Q: What does PET-MAD-S 1.6 (machine-learned potential) give for MgBe3H4F4 in C2 (remark: doubtful: the cell and its end members may not have kept one structure)?
A: The E<sub>mix</sub> (ref. BeHF and MgHF, both I212121) is -4.267 meV atom⁻¹.

Q: What does LDA give for Sn3P4 in P-43m?
A: The hole effective mass (harmonic mean over directions) is 0.353 m_0.

Task: estimate the PBEsol result for trigonal InBaGeH in P3m1, No. 156.
Answer: B<sub>0</sub> 43 GPa

Q: What does PBEsol give for CoCuPd8 in Cmmm (at 9 GPa) (remark: without LO-TO splitting)?
A: The highest phonon wavenumber at q = 0 (without LO–TO splitting) is 261 1/cm.

Q: What does r2SCAN+rVV10 give for monoclinic FeCaOS in P2<sub>1</sub>, No. 4 (-1.2% equibiaxial strain in (100))?
A: The maximum site-projected spin moment is 3.185 Bohr magnetons.

Q: What does HSE06 give for rhombohedral MgCa<sub>2</sub>Si<sub>3</sub> in R-3m, No. 166?
A: The calculated bandgap energy is 0.00 eV.

Q: What does HSE06 give for cubic InRh<sub>2</sub>Sc in Fm-3m, No. 225 (remark: without LO-TO splitting)?
A: The highest phonon wavenumber at q = 0 (without LO–TO splitting) is 238 1/cm.

Task: estimate the AM05 result for CuAuSn in I4/mmm.
Answer: average DOS within approximately ±0.2 eV of the Fermi level 0.287 states/eV per atom

Task: estimate the HSE06 result for monoclinic AlGaInBSb<sub>4</sub> in Pm, No. 6 (remark: doubtful: it includes the strain energy of another functional's geometry).
Answer: formation energy from the elements 0.06 eV per atom

Q: What does mBEEF give for cubic Zn<sub>2</sub>AgHf in Fm-3m, No. 225?
A: The average DOS within approximately ±0.2 eV of the Fermi level is 0.447 states/eV per atom and the ⟨v<sub>F</sub>⟩ is 5.421 10⁵ m/s.

Q: What does rVV10 give for monoclinic GaBrI<sub>2</sub> in C2/m, No. 12 (pressure: 4.5 GPa)?
A: The cell volume per atom is 31.9 Å^3/atom.

Task: estimate the PBEsol result for monoclinic CaSb<sub>2</sub>S<sub>3</sub>O in Cm, No. 8 (remark: without LO-TO splitting).
Answer: highest phonon wavenumber at q = 0 (without LO–TO splitting) 513 1/cm

Q: What does r2SCAN+rVV10 give for orthorhombic InMoO<sub>4</sub> in Cmmm, No. 65?
A: The hole effective mass (harmonic mean over directions) is 1.439 m_0 and the maximum site-projected spin moment is 0.907 Bohr magnetons.

Q: What does r2SCAN give for monoclinic MoGeO<sub>2</sub> in C2/m, No. 12 (-3% equibiaxial strain in (010))?
A: The lowest zone-center optical phonon frequency (negative if imaginary) is 68.77 1/cm.

Q: What does r2SCAN give for monoclinic Ni<sub>3</sub>CoLa<sub>4</sub>Ca<sub>2</sub> in Cm, No. 8 (-2% equibiaxial strain in (001))?
A: The distance from Ca to its farthest first-shell neighbor is 3.646 Å and the strain perpendicular to the (001) plane is 2.750 %.

Q: What does PET-OMat-S (machine-learned potential) give for tetragonal CuAuCo<sub>2</sub> in P4/mmm, No. 123?
A: The elastic modulus C<sub>44</sub> is 86.11 GPa, the Hill-averaged Poisson ratio is 0.347, the polycrystalline longitudinal sound velocity is 4.490 km/s, the transverse elastic wave velocity in the polycrystal is 2.171 km/s and the Debye temperature derived from elastic moduli is 308.8 K.

Task: estimate the LDA result for cubic Hf<sub>3</sub>MgN<sub>4</sub> in Pm-3m, No. 221.
Answer: formation energy from the elements -2.06 eV per atom

Q: What does rigid-ion Morse (force field) give for MgSiO3 in C2/m (+2.4% biaxial strain in the (001) plane)?
A: The cell volume per atom is 10.5 Å^3/atom.
When unstrained MgSiO3 (Pbca) is measured, the volume is 10.43 Å³/atom (diffraction).

Q: What does PBEsol give for nine-layer rhombohedral RuBaO<sub>3</sub> (-1.2% [11-20] uniaxial strain)?
A: The cell volume per atom is 13.3 Å^3/atom.
Measurements on unstrained RuBaO3 (R-3m) find a volume of 13.78 Å³/atom (diffraction).

Task: estimate the HSE06 result for monoclinic CaYCo2Ge2 in C2/m.
Answer: average DOS within approximately ±0.4 eV of the Fermi level 0.578 states/eV per atom

Q: What does LDA give for cubic Co<sub>8</sub>N in Fm-3m, No. 225 ([001], [110] shear strain component = +4.5%)?
A: The average DOS within approximately ±0.2 eV of the Fermi level is 1.219 states/eV per atom, the spin polarisation near the Fermi level is -52.12 %, the maximum site-projected spin moment is 1.822 Bohr magnetons, the strain energy per atom is 9.353 meV atom⁻¹ and the σ<sub>shear</sub> is 6.719 GPa.

Task: estimate the PBEsol result for hexagonal Ac<sub>2</sub>O<sub>3</sub> (pressure: 8 GPa).
Answer: lowest zone-center optical phonon frequency (negative if imaginary) 89.09 1/cm, relative permittivity ε<sub>r</sub> (electronic contribution, averaged over directions) 4.740, mean long-wavelength refractive index 2.177 and optical birefringence (extraordinary minus ordinary) 0.044

Q: What does r2SCAN give for KCo2As2 in I4/mmm?
A: The length of lattice vector a is 3.739 Å, the c is 13.68 Å, the ρ<sub>calc</sub> is 5.327 g/cm3 and the ⟨d<sub>NN</sub>⟩ is 2.505 Å.
In the lab, KCo2As2 (I4/mmm) shows a = 3.805, c = 13.573 Å (ThCr2Si2-type tetragonal, single crystal, 300 K, single-crystal x-ray diffraction).

Task: estimate the r2SCAN result for tetragonal SnCu<sub>5</sub>Sb in P4/mmm, No. 123.
Answer: ρ<sub>calc</sub> 8.473 g/cm3, ⟨d<sub>NN</sub>⟩ 2.668 Å, length of lattice vector a 3.826 Å, c 7.474 Å and mean first-shell distance at the Cu site 2.691 Å